With DFT (PBEsol), we obtain for ordered Zr0.5Ti1.5B [P-1, #2] an electronic DOS in a window of about ±0.4 eV centered on the Fermi energy of 0.770 states/eV per atom, a highest Gamma-point phonon wavenumber of the calculated cell of 761.7 1/cm and an energy relative to the Cm ordering of -29.80 meV atom⁻¹.
Calculations on MnCoFe2 [P4/mmm, #123] with DFT (PBEsol) yield a cell length a of 2.768 Å, a cell length c of 5.642 Å, a mass density of 8.665 g/cc, a mean distance to the closest neighbouring atom of 2.411 Å, a d_min(Co–first shell) of 2.416 Å and a first-shell Co bond distance (max.) of 2.416 Å.
With LAK, we obtain for ordered Mo0.25W0.75Te2 [Imm2, #44] ((010) biaxial strain, ε = -2%) (remark: doubtful) a directional harmonic mean hole mass ⟨1/m_h*⟩⁻¹ of 0.520 m₀.
Calculations on Mo2ZrTiSi4 [Pm, #6] with DFT (PBEsol) yield an average volume per atom of 15 A^3/atom.
With DFT (PBEsol), we obtain for K6OSe2 [P-3m1, #164] (strained +4.5% in shear between [1-100] and [0001]) an onset energy of strong light absorption (abs. coeff. 10/μm) of 2.954 eV, a reflectivity at 589 nm of 14.70 %, a 589 nm refractive index of 2.236, an imaginary refractive index (589 nm) of 0.115, a 193 nm refractive index of 1.144 and an imaginary refractive index (193 nm) of 1.288.
With HSE06 hybrid DFT, we obtain for Ag2HfSO6 [Fm-3m] (at 10 GPa) an average volume per atom of 10 A^3/atom.
Calculations on PtAu4Zn4 [I4/mmm, #139] with DFT (PBEsol) yield an average volume per atom of 15 A^3/atom.
Calculations on Ti2N2S [Cmc21, #36] with PBEsol+DMFT yield a largest lasting magnetic moment of any d shell in the paramagnetic regime of 0.000 μ_B and a largest instantaneous d-shell magnetic moment of 1.339 μ_B.
Calculations on HgCl2 [Pnma, #62] ((100) biaxial strain, ε = +4.5%) with HSE06+D3 yield a cell length a of 12.60 Å, a cell length c of 4.627 Å, a mass density of 4.793 g/cc, a mean distance to the closest neighbouring atom of 2.287 Å, a d_min(Hg–first shell) of 2.285 Å and a first-shell Hg bond distance (max.) of 2.290 Å. When HgCl2 (Pnma) is measured, a = 12.735, b = 5.963, c = 4.325 Å (diffraction, on the paper's own axes). When unstrained HgCl2 (Pnma) is measured, the density is 5.53 g/cm³ (given as specific gravity).
Calculations on CoPtSe4 [P2/m, #10] with PBEsol+DMFT yield a theoretical bandgap of 0.0 eV.
Calculations on LaInHgS3 [Cmcm] with HSE06 hybrid DFT yield a theoretical minimum direct energy gap of 1.506 eV.
With r2SCAN meta-GGA, we obtain for HfAlS2 [R-3m, #166] an electronic DOS in a window of about ±0.2 eV centered on the Fermi energy of 0.395 states/eV per atom, an isotropic shear modulus μ (Hill approximation) of 36.44 GPa, an E_VRH of 82.06 GPa, an elastic constant C11 of 104.2 GPa, an elastic constant C12 of 22.37 GPa and an elastic constant C13 of -10.59 GPa.
With WC, we obtain for MoIrNi [P21/m, #11] an electronic DOS in a window of about ±0.2 eV centered on the Fermi energy of 0.763 states/eV per atom.
Calculations on V6TaMn [Cmmm] with DFT (PBEsol) yield an average volume per atom of 13 A^3/atom.
Calculations on Ba5V5O14 [P-3m1] (+0.5% biaxial strain in the (0001) plane) with DFT (PBEsol) (remark: doubtful) yield a strain-induced change in total energy of 0.406 meV atom⁻¹ and a half-trace of the in-plane stress tensor (compression negative) of 1.035 GPa.
Calculations on BaSrTi2O6 [P4/mmm, #123] (in the unit cell of BaSrZr2O6) with PBEsol+U yield an electron band mass of 0.71 m₀.